Computed values

According to r2SCAN+U, copper cobalt gold oxide (CuCo2AuO4) [R-3m, no. 166] has a total magnetic moment per atom of 0.0 Bohr magnetons per atom. At the perturbation theory (r2SCAN) level, Li3HTe [Pm-3m, no. 221] (temperature: 900, bands: hse06, carriers: holes, doping: 19) shows an electronic relative permittivity ε_el provided to AMSET of 5.5. According to r2SCAN+rVV10, ZnInNS [P3m1] (temperature: 300, grain: 20) has a maximum directional lattice thermal conductivity at 300 K from the Boltzmann transport equation with r2SCAN of 45.99 W/m-K, an isotropic average of the lattice thermal conductivity tensor at 300 K without isotopic disorder (phonon Boltzmann equation, r2SCAN meta-GGA) of 43.10 W/m-K, a four-phonon (4ph) share of scattering among the phonons responsible for heat transport at 300 K from the Peierls–Boltzmann equation in r2SCAN of 13.4 %, a thermal-conductivity-weighted median phonon mean free path at 300 K from r2SCAN BTE calculations of 262.0 nm, a phononic thermal conductivity κ_ph parallel to the crystallographic a axis at 300 K from the BTE at the r2SCAN level of 45.99 W/m-K and a component of the lattice thermal conductivity tensor along b at 300 K (DFT-r2SCAN, BTE) of 45.99 W/m-K. According to r2SCAN+rVV10, Sn3S4 [C2/m] has a phononic thermal conductivity κ_ph parallel to the crystallographic a axis at 300 K from the BTE at the r2SCAN level of 1.21 W/m-K, a component of the lattice thermal conductivity tensor along b at 300 K (DFT-r2SCAN, BTE) of 2.20 W/m-K, a κ_L,c(300 K) from DFT (r2SCAN) + phonon BTE of 0.66 W/m-K, a thermal-conductivity-weighted median phonon mean free path at 300 K from r2SCAN BTE calculations of 6.4 nm, an isotropic average of the lattice thermal conductivity tensor at 300 K without isotopic disorder (phonon Boltzmann equation, r2SCAN meta-GGA) of 1.33 W/m-K and a four-phonon (4ph) share of scattering among the phonons responsible for heat transport at 300 K from the Peierls–Boltzmann equation in r2SCAN of 17.4 %. At the r2SCAN+rVV10 level, vanadium oxide (V2O5) [Pnma, no. 62] shows a formation energy from the elements of -2.5 eV atom⁻¹. Experimentally, V2O5 (Pmmn) has a formation enthalpy of -1552 kJ/mol (298 K). At the r2SCAN+rVV10 level, scandium hafnium sulfide (ScHf3S6) [C2/m, no. 12] shows a mean interband contribution to Im ε between 800 and 2500 nm of 5.6, a ⟨σ_abs⟩/V over the 700–1350 nm band for a small sphere in H₂O of 16.5 μm² per μm³ and a ⟨σ_abs⟩/V over the 400–700 nm band for a small sphere in H₂O of 17.8 μm² per μm³. According to hybrid DFT (HSE06), yttrium titanium osmium oxide (YTiOsO6) [P312, no. 149] has an average volume per atom of 12 Å³ per atom. At the r2SCAN+U level, FeSbO4 [Pbcn, no. 60] (remark: without scattering by spins) shows an a-axis lattice thermal conductivity κ_lat at 300 K (r2SCAN+U, phonon BTE) of 7.94 W/m-K, a lattice contribution to the thermal conductivity along b at 300 K (Peierls–Boltzmann equation, r2SCAN with a Hubbard U correction) of 7.67 W/m-K, a lattice thermal conductivity along the c axis at 300 K (BTE, r2SCAN+U) of 8.90 W/m-K, a r2SCAN+U Boltzmann-transport lattice thermal conductivity κ_l along the highest-κ direction at 300 K of 8.90 W/m-K and a directionally averaged isotopically pure lattice thermal conductivity κ_lat at 300 K from the Boltzmann transport equation with r²SCAN+U of 8.22 W/m-K. According to Boltzmann transport in two models of scattering (r2SCAN's bands fitted to HSE06's, with spin-orbit coupling), the Sr-Sn-Bi compound Sr7Sn2Bi2 [R-3m, no. 166] (temperature: 900, bands: hse06, doping: 19) has a two-signed thermopower at 900 K of -139 uV/K. At the r2SCAN+U level, MgNiMnF6 [P-421m] shows an average volume per atom of 12 Å³ per atom. At the DFT (r2SCAN) level, scandium aluminum nitride (Sc6Al2N) [Fm-3m, no. 225] shows a formation energy from the elements of -0.7 eV atom⁻¹. At the r2SCAN+rVV10 level, LiInTe2 [Pna21] shows an average volume per atom of 33 Å³ per atom. According to hybrid DFT (HSE06), chalcopyrite CuAlS2 has a formation energy from the elements of -1.0 eV atom⁻¹. At the r2SCAN+rVV10 level, platinum selenide (Pt2Se3) [R-3m, no. 166] shows a K_0 of 59 GPa. According to DFT (r2SCAN), the (210) surface of iron cobalt boride (FeCoB) [Fmmm, no. 69] has a work function Φ of 4.6 eV. At the r2SCAN+U level, manganese tungsten oxide (Mn2W3O8) [P63mc, no. 186] shows a density of 8.64 g/cm³ and a formation energy ΔE_cp relative to the most competing phases of 92 meV atom⁻¹. At the r2SCAN+U with the gap of HSE06, with independent particles level, NaBi2SbO6 [Pa-3, no. 205] (gap: HSE06, wavelength: 193, period: 100, width: 30, height: 150) shows a film refractive index at 193 nm of 2.64 and a film k at 193 nm of 0.90. At the DFT (r2SCAN) level, Ti2AlC [P4/nmm] shows a lowest principal value of ρ_e-ph at 300 K from r2SCAN with any correction for spin-orbit interaction of 21.59 μΩ-cm. According to Boltzmann equation in PET-MAD, on a structure that the potential relaxed and DFT didn't, cesium tin bismuth antimonide (CsSn3BiSb2) [Pnma, no. 62] (temperature: 300) has a relative coherence contribution to the lattice thermal conductivity at 300 K (BTE, machine-learned potential) of 9.59 %, a four-phonon scattering fraction for heat-carrying phonons at 300 K (BTE, MLIP) of 14.5 %, a Λ_50 at 300 K (phonon BTE, MLIP) of 12.6 nm, a phonon thermal conductivity along a at 300 K from the BTE with MLIP force constants of 0.37 W/m-K, a phononic thermal conductivity κ_ph parallel to the crystallographic b axis at 300 K from the BTE with a machine learning potential (MLP) of 1.49 W/m-K and a phonon thermal conductivity along the c axis at 300 K from the BTE with an ML potential of 0.28 W/m-K. At the r2SCAN+rVV10 level, Zr5SnTe2 [I4/mcm] shows an average volume per atom of 22 Å³ per atom. At the r2SCAN+rVV10 level, V6SiAs [F4132] shows an average volume per atom of 13 Å³ per atom. At the DFT (r2SCAN) level, CoAlB4 [Cmmm] shows an average volume per atom of 8 Å³ per atom. According to DD-RSH-CAM with spin-orbit coupling, gallium vanadium oxide (GaVO4) [Cmcm, no. 63] has a calculated VBM–CBM gap of 6.3 eV. According to DFT (r2SCAN), the (130) surface of Ta8MoGa2Ge [Cccm] has an E_surf of 2.4 J/m^2. According to DFT (r2SCAN), low-temperature monoclinic BaBiO3 [P21/c, no. 14] has an average volume per atom of 17 Å³ per atom. As measured, it has a volume of 16.36 Å³/atom (diffraction). According to r2SCAN+rVV10, mercury zinc telluride (HgZn4Te5) [P21, no. 4] has a formation energy from the elements of -0.5 eV atom⁻¹. According to r2SCAN+rVV10, copper gallium telluride (Cu5GaTe4) [I-42m, no. 121] has a total magnetic moment per atom of 0.0 Bohr magnetons per atom. At the DFT (r2SCAN) level, Li2GeS3 [Cmc21, no. 36] shows an electron density-of-states effective mass of 1.99 m_e, a hole DOS mass of 2.26 m_e, a smallest vertical gap to the next band up among states near the conduction band edge of 0.19 eV, an electron effective mass in the lightest direction of 0.68 m_e, a heaviest principal electron mass of 1.10 m_e and an absolute CBM offset between spin channels of 0.00 eV. At the r2SCAN+rVV10 level, bismuth tin oxide (BiSn2O6) [P42/mnm, no. 136] shows a formation energy from the elements of -1.6 eV atom⁻¹. According to DFT (r2SCAN), Zn2SnSiN4(101) [I-4, no. 82] (remark: may be polar) has an E_surf of 2.4 J/m^2. At the DFT (r2SCAN) level, scandium hafnium nitride (Sc3HfN4) [P63/mmc, no. 194] shows a formation energy from the elements of -2.1 eV atom⁻¹. According to Boltzmann equation in PET-MAD, on a structure that the potential relaxed and DFT didn't, SiC [F-43m] (temperature: 300, grain: 20) has a mean lattice thermal conductivity κ_L at 300 K (BTE, machine learning potential) of 485.16 W/m-K, a largest eigenvalue of the κ_l tensor at 300 K (MLIP + BTE) of 485.16 W/m-K, a lattice thermal conductivity along the least conductive direction at 300 K (BTE, machine-learned potential) of 485.16 W/m-K, a lattice thermal conductivity anisotropy ratio κ_max/κ_min at 300 K (BTE, machine-learned potential) of 1.00, an average lattice thermal conductivity without isotope scattering at 300 K from the Boltzmann transport equation with a machine-learned interatomic potential of 549.89 W/m-K and a mean relative phonon linewidth at 300 K (BTE, machine-learning potential) of 0.20 %. Measurements on it find a thermal conductivity of 490 W/(m K) (β (3C), single crystal, 300 K).